Simulation summary

Calculations on Mg$_{2}$Hg$_{3}$SeTe$_{4}$ (space group No. 160) with PET-OMAD-S+D3(BJ) (machine-learned potential) yield a volume of 31.6 Å³ per atom.
With PET-OMAD-S (machine-learned potential), we obtain for beta-quartz GeO2 (space group P6222) (at 4 GPa) a volume of 15.7 Å³ per atom. Experiment gives GeO2 (P42/mnm) at ambient pressure a volume of 9.22 Å³/atom (diffraction).
With PET-OMat-S (machine-learned potential), we obtain for ScAlB$_{4}$ (space group No. 47) a volume of 9.2 Å³ per atom.
Calculations on Pb3GeSn2 (space group P3m1) (at 4 GPa) with PET-OMat-S (machine-learned potential) yield a volume of 34.1 Å³ per atom.
Calculations on LaBiGa2O6 (space group R32) with PBE yield a volume of 12.1 Å³ per atom.
Calculations on Tl$_{2}$AgTiF$_{6}$ (space group No. 225) with PBEsol (remark: doubtful: the cells may be in different spin or electronic states, so their differences needn't come from the stated change) yield a volume of 16.8 Å³ per atom.
Calculations on NaBaZrBiO$_{6}$ (space group No. 216) ((001)-plane biaxial strain: +2.4%) with PET-MAD-S 1.6+D3(BJ) (machine-learned potential) yield a volume of 14.9 Å³ per atom.
Calculations on Ni$_{2}$PCl (space group No. 115) ((110)-plane biaxial strain: +1.6%) with PBE yield a volume of 16.0 Å³ per atom.
With PBE, we obtain for HfMnCuP (space group No. 141) a volume of 14.2 Å³ per atom.
With GFN1-xTB (tight binding), we obtain for SnGe (space group F-43m) a volume of 28.3 Å³ per atom.
Calculations on IrCoSi$_{4}$ (space group No. 166) with PET-OMat-S (machine-learned potential) yield a volume of 14.3 Å³ per atom.
With MACE-MPA-0 (machine-learned potential), we obtain for CaMgPt6O8 (space group Pm-3) a volume of 12.3 Å³ per atom.
With PET-OMat-S (machine-learned potential), we obtain for MgPb (space group No. 51) (uniaxially strained by +2% along [010]) a volume of 26.6 Å³ per atom.
Calculations on HfMoS5 (space group I4mm) (at 1 GPa) with PBE yield a volume of 34.3 Å³ per atom.
Calculations on Pd with PBE yield a volume of 15.5 Å³ per atom. In the lab, it shows a volume of 14.75 Å³/atom (diffraction).
With PET-MAD-S 1.6 (machine-learned potential), we obtain for SrIr$_{2}$ (space group No. 227) a volume of 19.1 Å³ per atom.
With PET-OMAD-S (machine-learned potential), we obtain for Ge4SnC3 (space group P3m1) a volume of 15.5 Å³ per atom.
Calculations on AgCu (space group No. 123) (uniaxially strained by +3% along [001]) with r2SCAN yield a volume of 14.5 Å³ per atom.
Calculations on LaScAl$_{2}$O$_{6}$ (space group No. 164) ((10$\bar{1}$0)-plane biaxial strain: -0.5%) with PBE yield a volume of 12.1 Å³ per atom.
Calculations on Ag2Ga2SeS3 (space group P1) with PBEsol yield a volume of 21.7 Å³ per atom.
Calculations on Rb$_{2}$AgPO$_{4}$ (space group No. 11) with PBEsol yield a volume of 16.3 Å³ per atom.
With PET-MAD-S 1.6 (machine-learned potential), we obtain for ScInN$_{2}$ (space group No. 164) (uniaxially strained by -2.4% along [0001]) a volume of 11.7 Å³ per atom.
With PET-MAD-S 1.6 (machine-learned potential), we obtain for Na$_{2}$F (space group No. 164) a volume of 19.8 Å³ per atom.
Calculations on LiScS$_{2}$ (space group No. 156) ((0001)-plane biaxial strain: +2%) with SevenNet-0+D3(BJ) (machine-learned potential) yield a volume of 20.5 Å³ per atom.